Computed values

compound & symmetry & case & method & remark & result & experimental value \\
\hline
WAl12 & Im-3, #204 & (001)-oriented surface, 11.4 Å film & DFT (PBEsol) & doubtful & density of states N(E) averaged over approximately E_F ± 0.2 eV 0.435 states/eV per atom & - \\
MoSSe & P-3m1, #164 & two-dimensional structure, 2 layers & PBE+D3(BJ) & - & electron affinity (EA) 3.69 eV & - \\
D03 triiron aluminide & - & (110)-oriented surface, 4.0 Å film & DFT (PBEsol) & - & total magnetic moment per atom 1.63 μ_B/atom & - \\
In2Ga3P2As3 & Cm & neutral P-on-Ga antisite (next to 1 As and 3 P), 30-atom cell & DFT (PBE) & doubtful & calculated energy of the lowest unoccupied state relative to the highest occupied state 0.220 eV & - \\
Hg2SeTe & R3m & (11-20) surface, 4.6 Å film & HSE03 & - & calculated E_g 1.72 eV & - \\
WMoTe4 & - & two-dimensional structure, under +0.8% of biaxial strain in its plane & DFT (LDA) & - & electron affinity (EA) 4.15 eV & - \\
PdAs2 (palladium diarsenide) & Pa-3, #205 & - & DFT (PBE) & - & calculated E_g 0.00 eV & - \\
hcp iron & P6_3/mmc, #194 & (0001)-oriented surface, 7.6 Å film & PET-OMAD-S (machine-learned potential) & - & surface energy σ 2.78 J m-2 & Fe (α (bcc), Im-3m): mean surface energy 2.2 J/m² \\
TiZrN2 & P4/mmm, #123 & neutral V_N center (next to 4 Ti and 2 Zr), 32-atom cell, from the pure elements & PET-OMAD-S (machine-learned potential) & - & ΔE_f 2.75 eV & - \\
HfPtSi2 & Pmc2_1, #26 & (010)-oriented surface, 6.8 Å film & DFT (LDA) & - & work function 3.13 eV & - \\
Ru2NiAl3 & Cmmm, #65 & - & DFT (PBEsol) & - & enthalpy of formation -0.72 eV per atom & - \\
HfO2 (hafnium oxide) & P4_2/nmc, #137 & (100)-oriented surface, 5.3 Å film & DFT (r2SCAN) & - & ionisation energy 4.92 eV & - \\
Nb2CN & Pm, #6 & B_C center (site 1 of 4), 12.5% B & optB88-vdW & - & density of states N(E) averaged over approximately E_F ± 0.4 eV 0.360 states/eV per atom & - \\
Pb2SSe & R-3m & - & DFT (PBEsol) & - & calculated minimum direct band gap 0.172 eV & PbS0.5Se0.5 (alloy, Fm-3m): band gap 0.33 eV (300 K) \\
costibite (cobalt antimony sulfide) & - & (100)-oriented surface, 7.2 Å film & DFT (PBEsol) & - & surface energy σ 1.27 J m-2 & - \\
Li3AgC2O6 & P1 & - & HSE06@PBE & - & calculated E_g 4.17 eV & - \\
Sn3S2Se4 & C2/m, #12 & two-dimensional structure, 1 layer & r2SCAN+D3(BJ) & - & harmonic average of the effective mass of holes over crystal directions 0.404 m_e & - \\
AlBNSb & P3m1, #156 & (11-20)-oriented surface, 5.1 Å film & r2SCAN+rVV10 & - & electron affinity (EA) 4.36 eV & - \\
MgZnGe2O6 & R3, #146 & Ga_Ge center (site 2 of 2), 25% Ga & DFT (PBE) & - & cell spin magnetic moment 0.998 μ_B; highest spin magnetic moment among all atomic sites 0.138 μ_B & - \\
PbSiGe2 & R3m, #160 & (11-20)-oriented surface, 10.6 Å film & DFT (PBE) & - & surface energy σ 0.57 J m-2 & - \\
Ta5NbC6 & P2/m, #10 & - & SCAN & - & density of states N(E) averaged over approximately E_F ± 0.4 eV 0.295 states/eV per atom & - \\
cadmium thiogallate (CdGa2S4) & - & Sb_Cd center, 1 in 5 & DFT (PBEsol) & - & calculated maximum gap around the Fermi energy 1.180 eV; calculated energy of the lowest unoccupied state relative to the highest occupied state 0.274 eV & undoped CdGa2S4 (defect chalcopyrite, I-4): band gap 3.44 eV (298 K) \\
HgCdSeTe & R3m, #160 & (11-20)-oriented surface, 4.6 Å film & hybrid DFT (HSE06) & - & calculated E_g 2.31 eV & - \\
HfGeSi4N8 & Pm, #6 & - & DFT (PBEsol) & - & calculated maximum gap around the Fermi energy 2.753 eV; calculated energy of the lowest unoccupied state relative to the highest occupied state 2.753 eV & - \\